Co2NbSi2 (space group No. 139), lattice fixed to that of Co2HfSi2 | GGA-PBEsol (remark: without LO-TO splitting) | highest phonon wavenumber at q = 0 (without LO–TO splitting): 540 1/cm
MgCeSn (space group No. 139), biaxially strained by +1% in the (100) plane | HSE06 hybrid DFT | magnetization M: 0.39 μB/atom
α-PbO2 (space group No. 60) | GGA-PBEsol | mean atomic volume: 13.7 A^3/atom [measured: volume 13.49 Å³/atom (diffraction)]
MnSi4 (space group No. 139) | AM05 | magnetization M: 0.02 μB/atom
Sr6N2BiSb (space group No. 225) | DFT-LDA | enthalpy of formation: -1.12 eV atom⁻¹
Cu2Si (space group Cmcm) | N12 | enthalpy of formation: -0.14 eV atom⁻¹
GeSi3 (space group I-42d), -1.5% uniaxial strain along [100] | r2SCAN meta-GGA | mean atomic volume: 20.6 A^3/atom
CsNa2BiBr6 (space group No. 146), biaxially strained by -1.2% in the (0001) plane | GGA-PBEsol (remark: without LO-TO splitting) | highest phonon wavenumber at q = 0 (without LO–TO splitting): 171 1/cm
K2PbGeBr6 (space group No. 146), at 3 gigapascals | DFT-LDA (remark: doubtful: it relaxed to a cell whose proportions differ from the given one's by over 8%) | calculated E_gap: 2.26 eV
cristobalite-type GaPO4 (space group No. 20) | GGA-PBEsol | lowest optical-branch frequency at the BZ center (negative for an imaginary mode): 57.79 1/cm
Tl2NaIrF6 (space group No. 225) | PET-MAD-S 1.6 (machine-learned potential) | longitudinal acoustic velocity (polycrystalline average): 3.257 km s⁻¹ | transverse sound velocity vt of the polycrystalline aggregate: 1.779 km s⁻¹ | Debye temperature ΘD from the average sound velocity: 236.9 K
BaMg3S4 (space group No. 194) | GGA-PBEsol | electron effective mass m*: 1.01 mₑ
ZnSe (space group No. 136) | PET-OMat-S (machine-learned potential) | mean atomic volume: 24.9 A^3/atom [measured: ZnSe (F-43m): volume 22.76 Å³/atom (diffraction)]
CuCd2GaS4 (space group No. 82) | OFR2 | mean atomic volume: 21.4 A^3/atom
LaPdCuZn (space group No. 160), biaxially strained by -2.4% in the (11-20) plane | PET-OMat-S (machine-learned potential) | lowest optical-branch frequency at the BZ center (negative for an imaginary mode): 85.46 1/cm
Mg2TeS (space group P-4m2) | vdW-DF3-opt2 | excess enthalpy over a mechanical mixture of F-43m MgTe and F-43m MgS: 49.59 meV per atom